schafarzikite-type CoSb2O4: theory against experiment

Lattice constant a. Calculations give 8.571 Å with PBE+U and 8.61 Å with PBE. In the lab it is 8.493 Å (300 K, neutron powder diffraction), 8.51 Å (PbPb2O4 type) and 8.49 Å (Pb3O4 type).

Lattice constant c. Calculations give 5.943 Å with PBE and 6.106 Å with PBE+U. In the lab it is 5.924 Å (300 K, neutron powder diffraction), 5.91 Å (Pb3O4 type) and 5.92 Å (PbPb2O4 type).